Computed values

Calculations on cubic BaSnO3 in Pm-3m (+2.4% biaxial strain in the (110) plane) with PW91 (remark: doubtful: the gap is so narrow that the bands may be crossed or inverted) yield a computed smallest valence-to-conduction band gap at the same k-point of 0.451 eV. Experiment gives unstrained BaSnO3 (cubic perovskite, Pm-3m) a smallest direct gap of 3.57 eV (single crystal, 300 K, STEM-EELS).
Calculations on tetragonal K2TaNbO6 (potassium tantalum niobium oxide) in P4/mmm with PBEsol yield a computed smallest valence-to-conduction band gap at the same k-point of 1.869 eV.
With HSE06@PBE, we obtain for 2H-tin disulfide in P-3m1 a computed smallest valence-to-conduction band gap at the same k-point of 2.561 eV. Experimentally, it has a smallest direct gap of 2.88 eV (optical measurement).
Calculations on hexagonal aluminum monoxycarbide in P-6m2 with PBEsol yield a computed smallest valence-to-conduction band gap at the same k-point of 1.979 eV.